First-principles data

InMg₂MoO₆ (R3, #146) was studied in PBEsol, where its maximum spin magnetic moment on a single atom equals 0.469 μB.
Within HSE06, PuTl3 (Pm-3m) (+4.5% biaxial strain in the (111) plane, other dimensions held) (remark: doubtful: the result may have an error that comes from the set-up or the analysis) is found to have a maximum spin magnetic moment on a single atom of 5.590 μB.
S₆SnVZr (P3m1, #156) was studied in LDA, where its maximum spin magnetic moment on a single atom equals 1.055 μB.
Co₄GeV (Pmc2₁, #26) was studied in PBEsol (remark: doubtful: the cells may differ in a second way, such as a distortion that only some of them made, so their differences needn't come from the stated change), where its maximum spin magnetic moment on a single atom equals 0.540 μB.
Br₂CuFeI₂ (P1, #1) (+2% biaxial strain parallel to (010), zero out-of-plane strain) was studied in r2SCAN+rVV10, where its maximum spin magnetic moment on a single atom equals 3.724 μB, its strain energy Es equals 2.731 meV per atom and its mean in-plane stress (negative in compression) equals 0.661 GPa.
Mn₃O₆W (R3̄, #148) (uniaxially strained by -1% along [112̄0]) was studied in LDA (remark: not the ground state), where its maximum spin magnetic moment on a single atom equals 4.256 μB. When unstrained Mn3O6W (Ni3TeO6-type, R3) is measured, the ordered moment is 4.4 μB (for Mn, 5 K, neutron powder diffraction).
Mg₂O₃V (Immm, #71) was studied in r2SCAN, where its maximum spin magnetic moment on a single atom equals 2.520 μB.
Within BEEF-vdW, S₈TiVZr₂ (P3̄m1, #164) (4 GPa) is found to have a maximum spin magnetic moment on a single atom of 1.162 μB.
MgNiO₂ (Pmmm, #47) was studied in TASK, where its maximum spin magnetic moment on a single atom equals 1.550 μB.
Within LDA+U, LiLa2FeO6 (R-3) (remark: not the ground state) is found to have a maximum spin magnetic moment on a single atom of 2.520 μB.
Cu₂MnSSe₃Si (Cm, #8) was studied in mBJ, where its maximum spin magnetic moment on a single atom equals 4.217 μB and its optical transition energy (median) equals 5.332 eV.
CuO₆Ta₂ (P4₂/mnm, #136) (uniaxially strained by -3% along [110]) was studied in PBEsol, where its maximum spin magnetic moment on a single atom equals 0.673 μB, its strain energy Es equals 8.414 meV per atom and its uniaxial stress (+ tensile, − compressive) equals -7.382 GPa.